Calculated properties

Q: What does PET-OMAD-S (machine-learned potential) give for YCu3P (I4mm)?
A: The volume is 15 A^3/atom.

Q: What does r2SCAN give for ordered Mg0.5Zn0.5O (No. 164) (at 5 GPa)?
A: The relative volume variation is -2.608 %.

Task: estimate the r2SCAN result for In2AlN2Sb (No. 156).
Answer: ρ 5.984 g/cm³, average nearest-neighbor distance ⟨d_NN⟩ 2.174 angstrom, length of lattice vector a 3.276 angstrom, c-axis lattice parameter 12.13 angstrom and average N-site bond length (4 nearest neighbors) 2.070 angstrom

Task: estimate the r2SCAN result for ordered Ba0.5Sr0.5GaGe (No. 99).
Answer: basal-plane ρ_e-ph at room temperature 21.71 uOhm cm, phonon-limited resistivity along the c axis at room temperature 647.2 uOhm cm, λ 0.605 and 300 K electron mean free path 5.877 nm

Task: estimate the AM05 result for TiSiCSn (R3m).
Answer: volume 17 A^3/atom

Q: What does HSEsol give for Al3B2As5 (No. 44) (on the lattice of Ga3B2As5)?
A: The theoretical minimum vertical band gap is 1.378 eV.

Task: estimate the rVV10 result for HfZr2S6 (No. 12) (remark: doubtful).
Answer: effective mass of electrons 0.67 mₑ

Task: estimate the r2SCAN+D3(BJ) result for K2NiF4-type Ca2SiO4 (I4/mmm).
Answer: volume 10 A^3/atom
Measurements on Ca2SiO4 (P21/c) find a volume of 12.32 Å³/atom (diffraction).

Q: What does PBEsol give for BaAs2 (No. 15)?
A: The mean first-shell distance at the As site is 2.586 angstrom.

Task: estimate the MACE-MPA-0 (machine-learned potential) result for CsSnCl3 (cesium tin trichloride) (No. 140).
Answer: formation energy from the elements -1.6 eV per atom

Task: estimate the PBEsol result for ZrAl3 (zirconium trialuminide) (No. 166).
Answer: incompressibility 109 GPa

Task: estimate the PBEsol result for Ba2Mg3Ga (No. 166).
Answer: c-axis resistivity scaling figure of merit (ρ_0λ) 16.12 10⁻¹⁶ Ω m²